DFT results

At the vdW-DF-cx level, LiNbO3-type lithium metatantalate shows an enthalpy of formation of -2.84 eV per atom. In the lab, it shows a formation enthalpy of -1416 kJ/mol (rhombohedral, powder, 298 K, oxide melt solution calorimetry with thermochemical cycle).
According to HSEsol, GaV₂ in No. 139 (remark: without LO-TO splitting) has an ω_max(Γ) of 311 cm^-1.
At the r2SCAN meta-GGA level, BiCdSrF in No. 129 (uniaxial strain ∥ [110]: +2%, transverse dimensions constant) shows a lowest optical phonon frequency at Γ (imaginary shown as negative) of 39.18 cm^-1.
At the DFT (PBEsol) level, Ba4Tl3InSb4 in Cm shows a computed minimum direct energy gap of 0.913 eV.
At the HSE12s level, Sn₂Si₃ in No. 8 (lattice fixed to that of Ge₂Si₃) shows a computed band gap of 0.00 eV.
According to r2SCAN meta-GGA, SnBe₂GeSb₂As₂ in No. 5 has an average distance from the Sb site to its 4 nearest neighbors of 2.567 Å.
According to rev-vdW-DF2, K2CdGeTe4 in I-4 has a computed band gap of 0.85 eV.
At the DFT (PBEsol) level, Nb₂VZr in No. 44 shows a cell volume per atom of 17.4 Å³/atom.
At the PET-MAD-S 1.6 (machine-learned potential) level, Zn₃MgS₃Te in No. 156 shows a bulk modulus of 62 GPa.
At the HSE06 hybrid DFT level, Ga₂InN₃ in No. 156 shows a computed minimum direct energy gap of 1.568 eV.
According to DFT (PBEsol), hexagonal close-packed titanium (+0.5% (101̄0) biaxial strain) has a ρ(300 K) of 49.7 μΩ cm. In the lab, unstrained Ti (P63/mmc) shows a resistivity of 39 μΩ cm (polycrystal, 273 K, handbook value).
At the HSE06 hybrid DFT level, CaGeF₆ in No. 225 shows a computed band gap of 8.82 eV.
According to OFR2, Ba2Cd2Au4ZnHg in C222 (remark: doubtful: it includes the strain energy of another functional's geometry) has an enthalpy of formation of -0.51 eV per atom.
According to r2SCAN meta-GGA, CuAgCaSi₂ in No. 119 (P = 6 GPa) (remark: without LO-TO splitting) has an ω_max(Γ) of 479 cm^-1.
At the r2SCAN meta-GGA level, ZnAgAl in No. 187 shows a mean density of states in a window of roughly ±0.2 eV centred on EF of 0.369 states/eV per atom.
At the DFT (PBEsol) level, TiRb₂BrCl₅ in No. 107 shows a speed of sound (shear waves, polycrystal) of 1.480 km s⁻¹ and a Debye temperature from elastic constants of 161.9 K.
According to HSE06 hybrid DFT, rubidium hydride in No. 160 (lattice fixed to that of CsH) has a computed band gap of 3.72 eV. In the lab, unstrained RbH (Fm-3m) shows an optical gap of 4.91 eV (at an unstated temperature, by optical transmission).
According to RPA@r²SCAN, AlCuTa in No. 107 has an enthalpy of formation of -0.18 eV per atom.
According to LAK, Mg₂PbH₆ in No. 123 has a conduction-band effective mass of 0.42 m_e.
According to B3LYP, Mg4ZnO5 in Immm (at 8 GPa) has a computed minimum direct energy gap of 6.277 eV.
At the WC level, Cu₃TlS₂ in No. 12 (remark: doubtful: it includes the strain energy of another functional's geometry) shows an enthalpy of formation of -0.22 eV per atom. Experiment gives it a formation enthalpy of -145.8 kJ/mol, or -0.2519 eV/atom (298 K, EMF).
At the r2SCAN meta-GGA level, Mg3CdTe4 in P-43m (-1.5% uniaxial strain along [111]) shows a unit-cell parameter a of 6.471 Å, a theoretical density of 4.266 g/cm³, a mean NN distance of 2.789 Å, a distance from magnesium to the closest atom in its first coordination shell of 2.781 Å, a maximum distance from Mg to its first-shell neighbors of 2.793 Å and an average lateral strain of 0.429 %.
According to DFT (PBEsol), PbCdC₄N₄S₄ in No. 5 has a cell volume per atom of 19.9 Å³/atom.
According to r²SCAN+D3(BJ), In₂CuAuSe₄ in No. 82 has a cell volume per atom of 25.6 Å³/atom.